Cu3VS4 (P-43m): theory against experiment

Lattice constant a
- calculated, r²SCAN: 5.214 Å
- expt.: 5.391 Å (sulvanite, X-ray diffraction)

Volume
- calculated, SevenNet-l3i5 (machine-learned potential): 17.78 Å³/atom
- calculated, GGA-PBEsol: 17.29 Å³/atom
- calculated, optB88-vdW: 18.54 Å³/atom
- calculated, DFT-LDA: 16.8 Å³/atom
- calculated, HSE: 20.33 Å³/atom
- calculated, revTPSS: 17.77 Å³/atom
- calculated, r²SCAN: 17.72 Å³/atom
- calculated, TM: 17.51 Å³/atom
- expt.: 19.59 Å³/atom (diffraction)

Density
- calculated, HSE: 3.77 g/cm³
- calculated, r²SCAN: 4.332 g/cm³
- expt.: 4 g/cm³ (sulvanite, specific gravity, natural mineral)
- expt.: 3.86 g/cm³ (sulvanite)
- expt.: 3.94 g/cm³ (sulvanite, calculated from cell, X-ray)

Band gap
- calculated, GGA-PBEsol: 0.00 eV
- calculated, revTPSS: 0.00 eV
- calculated, DFT-LDA: 0.00 eV
- calculated, r²SCAN: 0.00 eV
- calculated, optB88-vdW: 0.00 eV
- calculated, TM: 0.00 eV
- calculated, HSE: 2.05 eV
- expt.: 1.3 eV (optical gap, at an unstated temperature, by infrared absorption)